Simulation summary

Compound	Space group	Case	Functional	Result	lab value
NiAu2Cu	Pmmm	-	r2SCAN	volume per atom 14.2 Å³ per atom	-
Mn3Co4Ge	I4/mmm	-0.8% equibiaxial strain in (100)	r2SCAN	unit cell dimension c 11.30 angstrom; crystallographic density Dx 8.645 g/cm3; nearest-neighbor distance averaged over all atoms 2.439 angstrom; smallest first-neighbour distance of cobalt 2.432 angstrom; longest center-to-vertex distance in the Co coordination polyhedron 2.468 angstrom; εzz (z normal to the (100) plane) 0.494 %	-
Ir2NiSi6	P-3m1	-	rSCAN	volume per atom 14.6 Å³ per atom	-
ordered Ac2Se1.5S0.5Te	Cm	-0.5% axial strain in the [010] direction	HSE06	computed direct gap Eg,dir 3.036 eV	-
TaNbV2N4	Pmm2	-	PBEsol	formation energy per atom -1.31 eV atom⁻¹	-
TiSn3SSe7	P3m1	-	r2SCAN+D3(BJ)	electron effective mass m* 0.73 m_e	-
Ca2FeAgO6	R-3	in the Sr2FeAgO6 lattice	PBEsol+DMFT	largest screened d-shell local moment in the paramagnetic phase 3.145 μ_B; highest instantaneous on-site magnetic moment of the d electrons 3.381 μ_B	-
CuAl2 (copper dialuminide)	Immm	-	PBEsol	shear sound speed (polycrystalline) 2.747 km s⁻¹; elastic-constant Debye temperature TD 379.0 K	CuAl2 (I4/mcm): Debye temperature 402 K (single crystal, from elastic constants, pulse-echo-overlap elastic constants at 4.2 K)
BaSrCaWO6	Cm	-	PBEsol	average high-frequency dielectric constant 4.479; direction-averaged n(0) 2.116	-
Co3Si	Fm-3m	-	PBEsol+DMFT	largest screened d-shell local moment in the paramagnetic phase 1.650 μ_B; highest instantaneous on-site magnetic moment of the d electrons 1.870 μ_B; mass enhancement factor 4.487	-
CaCN2 (calcium carbodiimide)	P63/mmc	-	HSE06	computed energy band gap 4.81 eV	-
Ru2AlGa	P4/mmm	-	r2SCAN	lowest zone-center optical phonon frequency (negative if imaginary) 96.59 cm^-1	-